{"formula": "rhombohedral ordered LiTa0.5Nb0.5O3", "sg": "#148", "case": "under 2 GPa pressure", "xc": "DFT-PBE", "mean atomic volume [Å^3/atom]": 10.7}
{"formula": "trigonal AgNiCo2", "sg": "#156", "case": "-0.5% uniaxial deformation along [0001]", "xc": "EAM (force field)", "mean atomic volume [Å^3/atom]": 12.7}
{"formula": "6H-ZnS", "sg": "P63mc", "case": "-1.5% biaxial strain in the (0001) plane", "xc": "DFT-PBE", "mean atomic volume [Å^3/atom]": 19.7, "experiment": "unstrained ZnS (10-layer polytype, P63mc): volume = 19.76 Å³/atom (diffraction)"}
{"formula": "TiSiO4", "sg": "Pmn21", "xc": "rigid-ion Morse (force field)", "mean atomic volume [Å^3/atom]": 9.4}
{"formula": "BeLa3PS4", "sg": "P-43m", "case": "+2.4% biaxial strain in the (111) plane", "xc": "PET-OMAD-S (machine-learned potential)", "mean atomic volume [Å^3/atom]": 25.3}
{"formula": "trigonal NiCoFe", "sg": "#156", "xc": "MEAM (force field)", "mean atomic volume [Å^3/atom]": 11.3}
{"formula": "cubic gallium selenide (GaSe)", "sg": "#225", "xc": "r2SCAN+D3(BJ)", "mean atomic volume [Å^3/atom]": 20.0, "experiment": "GaSe (P63/mmc): volume = 24.24 Å³/atom (diffraction)"}
{"formula": "cubic CuSr2SbO6", "sg": "#225", "case": "-1% uniaxial deformation along [001]", "xc": "DFT-PBEsol", "mean atomic volume [Å^3/atom]": 12.2}
{"formula": "tetragonal ordered SrTi0.5Zr0.5O3", "sg": "#123", "case": "under 6 GPa pressure", "xc": "DFT-PBEsol", "mean atomic volume [Å^3/atom]": 12.6}
{"formula": "Pb6SSe3Te2", "sg": "Pm", "xc": "PET-OMat-S (machine-learned potential)", "mean atomic volume [Å^3/atom]": 31.3}
{"formula": "paraelectric lithium niobate", "sg": "#167", "case": "under 20 GPa pressure", "xc": "DFT-PBE", "mean atomic volume [Å^3/atom]": 9.8, "experiment": "LiNbO3 (R-3c) at ambient pressure: volume = 10.29 Å³/atom (diffraction)"}
{"formula": "TiSiC2", "sg": "P63mc", "xc": "revPBE", "mean atomic volume [Å^3/atom]": 12.1}